* RbMg4ScAs4 (space group P2/m): PBEsol volume 23 Å³ per atom
* BiBa2NbO6 (space group P4/mmm, no. 123): PBE volume 16 Å³ per atom
* GdAgMnO4 (space group P4/nmm, no. 129): PBE+U volume 13 Å³ per atom
* Ga2TeS (space group P4/mmm), at 1 GPa: PBEsol volume 21 Å³ per atom
* brookite TiO2 (space group Pbca, no. 61), uniaxially strained by +1.5% along [010]: PBE volume 11 Å³ per atom; vs experiment: unstrained TiO2 (Pbca): volume 10.72 Å³/atom (diffraction)
* Ag (space group Fm-3m): MACE-MPA-0 (machine-learned potential) volume 18 Å³ per atom; vs experiment: volume 17.06 Å³/atom (diffraction)
* W2SnMoSe4Te4 (space group Cm), -1% biaxial strain in the (100) plane: rev-vdW-DF2 volume 24 Å³ per atom
* rock-salt GeSe: LDA volume 21 Å³ per atom; vs experiment: GeSe (Pnma): volume 22.91 Å³/atom (diffraction)
* CuAu-ordered Ga2PAs (space group P-4m2): PBEsol volume 22 Å³ per atom
* Li2NbBiO6 (space group R3, no. 146), R3-type order, 54% pairs of dissimilar atoms: MACE-MPA-0+D3(BJ) (machine-learned potential) volume 12 Å³ per atom
* V3Mo (space group Fm-3m, no. 225): PBEsol volume 13 Å³ per atom
* SnGe3 (space group P3m1, no. 156), uniaxially strained by -0.5% along [0001]: MACE-MPA-0 (machine-learned potential) volume 26 Å³ per atom
* LiCuO (space group I4/mmm, no. 139): PET-OMAD-S+D3(BJ) (machine-learned potential) volume 11 Å³ per atom; vs experiment: volume 11.50 Å³/atom (diffraction)
* AlB3N4 (space group Imm2, no. 44): r2SCAN+rVV10 volume 10 Å³ per atom
* LiZnPS4 (space group I-4, no. 82), under 2 GPa: PET-OMat-S (machine-learned potential) volume 21 Å³ per atom; vs experiment: LiZnPS4 (I-4) at ambient pressure: volume 20.96 Å³/atom (diffraction)
* Pb3Si (space group P-4m2): PBEsol volume 35 Å³ per atom